First-principles data

Ba2TiMoO6 (space group Fm-3m), neutral Ti vacancy, 40-atom cell, from the pure elements
functional: r²SCAN
energy of formation: 5.18 eV

MgSc3Ru2 intermetallic (space group P4/mmm)
functional: HSE06
average DOS within approximately ±0.4 eV of the Fermi level: 0.448 states/eV per atom

TiCrMnAl intermetallic (space group F-43m), (1 1 0) surface plane, 8.4 Å thick layer
functional: PBEsol+DMFT
largest long-lived d-shell local moment in the paramagnetic state: 3.547 Bohr magnetons
largest instantaneous d-shell magnetic moment: 3.785 Bohr magnetons

titanium platinum nickel germanide Ti2PtNiGe2 (space group P-4m2)
functional: HSE06
calculated largest Eg near the Fermi energy: 0.587 eV
calculated electronic gap between occupied and empty levels: 0.587 eV

titanium oxide Ti4O5 (space group I4/m)
functional: HSE06
average DOS within approximately ±0.4 eV of the Fermi level: 0.321 states/eV per atom

Sn4TiS5Se5 (space group Cm), two-dimensional crystal, thickness 1 layer
functional: HSE03
ionization energy: 6.36 eV

calcium palladium aluminum silicide CaPdAlSi2 (space group I-4m2), (1 0 0) surface plane, 6.1 Å thick layer
functional: r²SCAN
remark: doubtful
average DOS within approximately ±0.2 eV of the Fermi level: 0.444 states/eV per atom

BaCaSn intermetallic (space group Pnma), (0 1 0) surface plane, 7.9 Å thick layer
functional: HISS
remark: doubtful: it includes the strain energy of another functional's geometry
specific surface energy: 0.70 J/m2

CrFeCo2 intermetallic (space group P4/mmm), neutral antisite Co on the Cr sublattice, relative to the pure elements, supercell of 32 atoms
functional: GGA-PBEsol
remark: doubtful
energy of formation: 0.38 eV

ThIrBi (space group F-43m), (110) surface, 4.8 Å film
functional: r²SCAN+SOC
ionization energy: 3.51 eV

YNi4Ga2Al intermetallic (space group R-3m), (11-20) surface plane, 4.0 Å thick layer
functional: HISS
work function: 4.28 eV

sodium gallium iodide Na3GaI4 (space group I4/mmm), neutral vacancy on the Na sublattice (site 1 of 2), relative to the pure elements, supercell of 32 atoms
functional: vdW-DF-C09
remark: doubtful: it includes the strain energy of another functional's geometry
energy of formation: 2.80 eV

strontium copper oxide Sr2Cu3O5 (space group Immm)
functional: LDA
average DOS within approximately ±0.4 eV of the Fermi level: 0.479 states/eV per atom

TiIr3 intermetallic (space group P63/mmc)
functional: r²SCAN
cell volume per atom: 14.3 Å³/atom
experiment: TiIr3 (Pm-3m): volume 14.21 Å³/atom (diffraction)

HfZr7N8 (space group P-6m2), O substituting for N (site 1 of 4), 12.5% O
functional: LDA (VWN)
average DOS within approximately ±0.4 eV of the Fermi level: 0.303 states/eV per atom

Ru2YAsP (space group Fmm2)
functional: LDA
calculated band gap: 0.00 eV

bcc Ta, Sc on a lattice site, 1-in-32 replacement
functional: HSE06
average DOS within approximately ±0.4 eV of the Fermi level: 1.090 states/eV per atom

Pb3S2I2 (0 0 1) surface (space group C2/m), 16.2 Å thick layer
functional: r²SCAN+SOC
ionization energy: 5.68 eV

SnAuAgSrS4 (space group C2)
functional: r²SCAN
hole effective mass (harmonic mean over directions): 0.471 m₀
modulus of rigidity (Hill average): 9.83 GPa
aggregate Young's modulus Y (VRH): 26.83 GPa
mixing energy relative to SrAu2SnS4 and SrAg2SnS4 in the I222 structure: 3.621 meV per atom
Poisson's ratio (Hill): 0.365
polycrystalline longitudinal elastic wave velocity vl: 2.952 km s⁻¹

β-InSe (space group P63/mmc), Nb substituting for Se, 1 in 16
functional: r²SCAN+rVV10
substitution energy: 4.62 eV

GdPt2In intermetallic (space group P63/mmc), (10-10) surface plane, 3.9 Å thick layer
functional: HISS
net magnetic moment μ: 1.82 Bohr magnetons per atom

Nb2Co3Sn intermetallic, (10-10) slab, roughly 9 angstroms thick, using the ordered phase's crystallographic axes, outermost cobalt atoms replaced by platinum
functional: HSE06
calculated band gap: 0.00 eV

bismuth selenide Bi2Se3 (space group P-1), neutral interstitial Cu, bismuth-rich, 30 atoms/cell
functional: LDA
remark: doubtful: it includes the strain energy of another functional's geometry
energy of formation: 0.57 eV

francium lithium mercury sulfide FrLiHgS2 (space group I-4m2)
functional: PET-MAD-S 1.6 (machine-learned potential)
stiffness matrix element C44: 15.47 GPa
Poisson's ratio (Hill): 0.238